First-principles data

Within r2SCAN, an Al-for-Ga substitution in orthorhombic GaN$_2$Ti$_4$ [No. 63] (1 in 6) is found to have a lattice constant a of 3.110 Å, a lattice constant b of 10.35 Å, a lattice constant c of 10.77 Å, a mean distance from the doped site to its 6 nearest neighbours of 2.604 Å and a change in volume per atom of 0.218 %. Within PBEsol, orthorhombic iron monoaluminide [No. 74] is found to have a lattice constant a of 2.997 Å, a lattice constant b of 3.983 Å and a lattice constant c of 8.165 Å. A P-for-O substitution (next to 2 Cu) in orthorhombic dicalcium cuprate [No. 71] (1 in 15) was studied in r2SCAN, where its lattice constant a equals 3.413 Å, its lattice constant b equals 3.933 Å, its lattice constant c equals 12.04 Å, its mean distance from the doped site to its 2 nearest neighbours equals 2.196 Å and its change in volume per atom equals 7.973 %. Lu2ZnO4 [C2/m] was studied in HSE06, where its lattice constant a equals 13.24 Å, its lattice constant b equals 3.461 Å and its lattice constant c equals 9.652 Å. Within r2SCAN, a Zn-for-Al substitution in tetragonal AlTaW$_6$ [No. 123] (1 in 4) is found to have a lattice constant a of 4.486 Å, a lattice constant c of 6.355 Å, a mean distance from the doped site to its 8 nearest neighbours of 2.735 Å and a change in volume per atom of -0.067 %. Within r2SCAN, an As-for-Si substitution (site 3 of 3) in orthorhombic ordered Sn$_{0.375}$Si$_{0.625}$ [No. 42] (1 in 20) is found to have a lattice constant a of 8.240 Å, a lattice constant b of 8.338 Å, a lattice constant c of 11.75 Å, a mean distance from the doped site to its 4 nearest neighbours of 2.563 Å and a change in volume per atom of 0.525 %. Within r2SCAN, monoclinic O$_4$TaTi [No. 14] is found to have a lattice constant a of 5.606 Å, a lattice constant b of 4.716 Å, a lattice constant c of 5.636 Å, a density of 7.145 g/cm³, a mean distance to the nearest neighbour of 1.982 Å and a β of the conventional cell of 114.0 °. A (100)-oriented slab of NbPt$_3$ (about 9 Å thick) was studied in PBEsol, where its lattice constant a equals 4.872 Å, its lattice constant b equals 5.541 Å, its mean distance to the nearest neighbour equals 2.684 Å and its height between the outermost atoms equals 6.880 Å. Within r2SCAN, a Ga-for-Si substitution (site 4 of 6) in orthorhombic CGe$_7$Si$_8$ [No. 25] (1 in 16) is found to have a lattice constant a of 3.817 Å, a lattice constant b of 7.666 Å, a lattice constant c of 10.81 Å, a mean distance from the doped site to its 4 nearest neighbours of 2.374 Å and a change in volume per atom of 0.313 %. Within r2SCAN, a Hg-for-Au substitution in a sheet of Au$_2$F$_8$Sn (1 in 6) is found to have a lattice constant a of 4.897 Å, a lattice constant b of 7.880 Å, a height between the outermost atoms of 3.208 Å, a mean distance from the doped site to its 3 nearest neighbours of 2.131 Å and a change in area per atom of 0.676 %. Cu substituting for Ge in BaGa2Ge2 [P-3m1] (8.33% Cu) was studied in r2SCAN, where its lattice constant a equals 4.319 Å, its lattice constant c equals 7.679 Å, its mean distance from the doped site to its 4 nearest neighbours equals 2.460 Å and its change in volume per atom equals -0.068 %. Within r2SCAN, hexagonal Co$_3$Ge$_2$Sn [No. 191] is found to have a lattice constant a of 5.120 Å and a lattice constant c of 3.780 Å. A Li-for-Zn substitution in orthorhombic MgSnZn [No. 36] (1 in 8) was studied in r2SCAN, where its lattice constant a equals 4.473 Å, its lattice constant b equals 7.731 Å, its lattice constant c equals 7.306 Å, its mean distance from the doped site to its 7 nearest neighbours equals 2.788 Å and its change in volume per atom equals -0.354 %. triclinic C$_3$GeSi$_3$Sn [No. 1] was studied in r2SCAN, where its lattice constant a equals 3.304 Å, its lattice constant b equals 5.953 Å and its lattice constant c equals 11.74 Å. Within r2SCAN, orthorhombic ordered Zr$_{0.625}$Ti$_{0.375}$N [No. 35] is found to have a lattice constant a of 6.319 Å, a lattice constant b of 8.950 Å and a lattice constant c of 6.316 Å. α-Ga$_4$GeO$_8$ was studied in r2SCAN, where its lattice constant a equals 12.22 Å, its lattice constant b equals 3.003 Å and its lattice constant c equals 9.398 Å. In experiments on it, a = 12.169, b = 3.005, c = 9.414 Å (diffraction, on the paper's own axes). Mn substituting for V (8-fold site) in V5W4 [I4/mmm] (1 in 15) was studied in r2SCAN, where its lattice constant a equals 9.159 Å, its lattice constant c equals 3.063 Å, its mean distance from the doped site to its 8 nearest neighbours equals 2.620 Å and its change in volume per atom equals -0.810 %. An In-for-Sn substitution (site 1 of 3) in monoclinic HfO$_8$Sn$_3$ [No. 8] (1 in 9) was studied in r2SCAN, where its lattice constant a equals 15.22 Å, its lattice constant b equals 3.209 Å, its lattice constant c equals 10.70 Å, its mean distance from the doped site to its 6 nearest neighbours equals 2.150 Å and its change in volume per atom equals 1.174 %. Within HSE06, a Mn-for-Si substitution in orthorhombic CN$_4$Si$_2$ [No. 41] (12.5% Mn) is found to have a lattice constant a of 5.488 Å, a lattice constant b of 13.92 Å, a lattice constant c of 4.867 Å, a mean distance from the doped site to its 4 nearest neighbours of 1.837 Å and a change in volume per atom of 0.012 %. eta-N$_2$Ti$_3$ was studied in r2SCAN, where its lattice constant a equals 2.997 Å, its lattice constant c equals 21.50 Å, its density equals 5.113 g/cm³, its mean distance to the nearest neighbour equals 2.089 Å and its shortest distance between two atoms equals 2.079 Å. Within r2SCAN, Ga substituting for Au in Zr2AuAl2 [C2/m] (1 in 6) is found to have a lattice constant a of 10.28 Å, a lattice constant b of 4.172 Å, a lattice constant c of 9.951 Å, a mean distance from the doped site to its 4 nearest neighbours of 2.578 Å and a change in volume per atom of -0.406 %. Within HSE06, triclinic BiMg$_6$O$_{30}$Ti$_{11}$ [No. 1] is found to have a lattice constant a of 7.038 Å, a lattice constant b of 9.214 Å and a lattice constant c of 9.253 Å. Within r2SCAN, a Cd-for-In substitution (6-fold site) in tetragonal In$_3$Ni [No. 136] (1 in 24) is found to have a lattice constant a of 6.824 Å, a lattice constant c of 7.213 Å, a mean distance from the doped site to its 2 nearest neighbours of 2.647 Å and a change in volume per atom of -0.562 %. triclinic GaIn$_6$P$_7$ [No. 1] was studied in r2SCAN, where its lattice constant a equals 5.841 Å, its lattice constant b equals 7.149 Å and its lattice constant c equals 9.236 Å.